Simulation summary

* MnCuAlSn intermetallic in P4mm: PBEsol formation energy 0.0 eV/atom
* W2MoC3 in P-6m2, -1% uniaxial strain along [11-20]: r²SCAN volume 10 Å³/atom
* tungsten molybdenum sulfide WMoS$_{4}$, atomically thin sheet, uniaxial strain ε$_{yy}$ = +0.5%, y in-plane and ⊥ shortest lattice vector: GFN1-xTB (tight binding) calculated band gap 0.0 eV
* molybdenum tungsten oxide MoWO$_{6}$ in P4mm, (110) plane strained biaxially by +2.4%, remaining dimensions unchanged: WC (remark: doubtful: the cells may differ in a second way, such as a distortion that only some of them made, so their differences needn't come from the stated change) energy relative to the unstrained cell 18.80 meV/atom
* fluorite-type CoSi2 in Fm-3m, -1.2% uniaxial strain along [111]: PBEsol lowest optical phonon at the zone centre (negative if imaginary) 342.9 cm⁻¹
* magnesium zinc selenide MgZn$_{4}$Se$_{5}$ in R3m, lattice fixed to that of CdZn$_{4}$Se$_{5}$: PBE electron effective mass 0.10 m_e
* potassium tantalum niobium oxide K$_{2}$TaNbO$_{6}$ in P4mm: PBEsol (remark: doubtful) hole mass (harmonic mean over directions) 1.457 m_e
* L12 PdCu3 in Pm-3m, +1% biaxial strain in the (111) plane: r²SCAN lowest optical phonon at the zone centre (negative if imaginary) 138.7 cm⁻¹
* ReRu intermetallic in R$\bar{3}$m: PBE density of states within about 0.2 eV of the Fermi level 1.014 states/eV per atom, energy relative to the P-3m1 structure 84.22 meV/atom
* Ga₄TeSeS₂ in No. 156: HSE06@PBE calculated band gap 1.0 eV
* ZrTiCo2Si4 in Pm, +3% biaxial strain in the (100) plane: PBEsol calculated band gap 0.0 eV
* tantalum niobium phosphide TaNbP$_{2}$ in P3m1: WC (remark: doubtful: it includes the strain energy of another functional's geometry) formation energy -0.6 eV/atom
* BeSiCO in Pmm2: MACE-MPA-0 (machine-learned potential) volume 9 Å³/atom
* iron gallium arsenide Fe$_{2}$GaAs in P2$_{1}$, +2% biaxial strain parallel to (001): MACE-MPA-0 (machine-learned potential) volume 13 Å³/atom
* HfTiVN3 in P-3m1, P-3m1 order with 33% unlike pairs: PBEsol volume 10 Å³/atom
* Mg3Ag2Se4 in P-43m: PBE+D3(BJ) hole mass (harmonic mean over directions) 0.252 m_e, shear modulus (Hill average) 4.16 GPa, Young's modulus (Hill average) 12.14 GPa, elastic constant C11 61.46 GPa, elastic constant C12 42.25 GPa
* Ti8CN7 in Cmmm: PBEsol (remark: doubtful: it includes the strain energy of another functional's geometry) formation energy -2.1 eV/atom
* In$_{2}$GaSbAs$_{4}$ in I$\bar{4}$: PET-OMAD-S (machine-learned potential) volume 28 Å³/atom
* Cs$_{2}$AgSbCl$_{6}$ double perovskite, [110]–[001] shear strain: +5.4%: HSE06@PBE calculated band gap 2.1 eV
* Hg$_{3}$Zn intermetallic in Fm$\bar{3}$m: r²SCAN (remark: doubtful: it includes the strain energy of another functional's geometry) energy relative to the Pm-3m structure -3.04 meV/atom
* BiInGa2O6 in R3, +3.6% shear strain between [1-100] and [0001]: PBEsol electron effective mass 0.56 m_e
* AuCuNiSn intermetallic in Pmn2$_{1}$, +1% strain applied along the [001] axis: r²SCAN density of states within about 0.2 eV of the Fermi level 0.427 states/eV per atom
* Fe$_{5}$Co$_{2}$Pt$_{2}$Ni intermetallic in P4/mmm, +1% strain applied along the [110] axis: r²SCAN magnetic moment 2.0 μB/atom
* In$_{2}$Al$_{2}$AsSb$_{3}$ in Pmm2: PBE+D3(BJ) (remark: doubtful: it includes the strain energy of another functional's geometry) formation energy -0.1 eV/atom
* Ga$_{2}$TeSe, atomically thin sheet, biaxial strain ε$_{∥}$ = +3%: revPBE energy relative to the unstrained cell 14.06 meV/atom, mean in-plane stress, positive in tension 1.838 N/m
* zinc-blende ZnSe in F$\bar{4}$3m, +1% biaxial strain parallel to (001): PBEsol volume 23 Å³/atom [lab value: unstrained ZnSe (F-43m): volume 22.76 Å³/atom (diffraction)]
* platinum nickel germanide PtNiGe$_{2}$ in Pmn2$_{1}$, +3% strain applied along the [001] axis: PBE lattice constant a 3.623 Å, lattice constant b 5.518 Å, lattice constant c 6.245 Å, density 10.62 g/cm³, mean distance to the nearest neighbour 2.460 Å, shortest distance from Ge to its first shell of neighbours 2.444 Å
* mercury zinc sulfide HgZnS$_{2}$ in P3m1: PBEsol (remark: without LO-TO splitting) highest zone-center phonon 325 cm-1
* Bi4Sb2Se9, sheet: HSE06 calculated band gap 1.1 eV
* Ru$_{4}$Ge$_{3}$Sn in R3: HSE06 (remark: doubtful: the step to a band edge, which was taken from another method's bands, may not hold here) calculated smallest direct gap 0.535 eV
* rock-salt RbCl in Fm$\bar{3}$m, at 0.5 GPa: r²SCAN melting point 985.5 K [lab value: RbCl (Fm-3m) at ambient pressure: melting point 715 °C, or 988 K]
* Au in Fm$\bar{3}$m: PET-OMat-S (machine-learned potential) shear modulus (Hill average) 2.76 GPa, Young's modulus (Hill average) 8.23 GPa, elastic constant C11 132.7 GPa, elastic constant C12 130.8 GPa, elastic constant C44 5.35 GPa [lab value: shear modulus 29 GPa, Young's modulus 80 GPa (fcc, 293 K), C11 186 GPa (fcc), C12 163.8 GPa (fcc, single crystal, 298 K), C44 42 GPa (fcc, 298 K)]